K4SbTaO6 (space group P3) by r2SCAN → compression modulus 45 GPa
delta-AuSn (space group P63/mmc) by r2SCAN → compression modulus 86 GPa
Si7Ge4Sn3 (space group Cm) by GFN1-xTB (tight binding) → compression modulus 75 GPa
tetragonal GaAlSb2 (space group P-4m2) by PET-OMAD-S (machine-learned potential) → compression modulus 48 GPa
orthorhombic TiMoAl6 (space group Cmmm) by PET-MAD-S 1.6 (machine-learned potential) → compression modulus 112 GPa
cubic MgAg (space group Pm-3m), on the lattice of YAg by PET-OMat-S (machine-learned potential) → compression modulus 11 GPa [observed: unstrained MgAg (beta', Pm-3m): bulk modulus = 66.2 GPa (single crystal, 250 K, from single-crystal elastic constants)]
trigonal Pt2GaAl2 (space group P3m1) by MACE-MPA-0 (machine-learned potential) → compression modulus 154 GPa
orthorhombic Ti3MoAl8 (space group Imm2) by EAM (force field) → compression modulus 56 GPa
monoclinic In3AlGaN5 (space group Cm) by MACE-MPA-0 (machine-learned potential) → compression modulus 125 GPa
trigonal Zn8S4Te3Se (space group P3m1) by PET-OMat-S (machine-learned potential) → compression modulus 54 GPa
rhombohedral Fe3PtNi4 (space group R-3m) by MACE-MPA-0 (machine-learned potential) → compression modulus 191 GPa
cubic Ru (space group Fm-3m) by PBE → compression modulus 308 GPa [observed: Ru (P63/mmc): bulk modulus = 320.8 GPa (300 K)]
rhombohedral BiSb3Te6 (space group R-3m) by PET-OMat-S+D3(BJ) (machine-learned potential) → compression modulus 34 GPa [observed: BiSb3Te6 (alloy, R-3m): bulk modulus = 39 GPa (ultrasonic pulse-echo)]
trigonal InScAl2N4 (space group P3m1) by PBE → compression modulus 155 GPa
cubic PbZrO3 (space group Pm-3m), on the lattice of PbTiO3 by PBE → compression modulus 299 GPa [observed: unstrained PbZrO3 (orthorhombic perovskite, Pbam): bulk modulus = 154 GPa]
monoclinic InB5N3As3 (space group Cm) by GFN1-xTB (tight binding) → compression modulus 126 GPa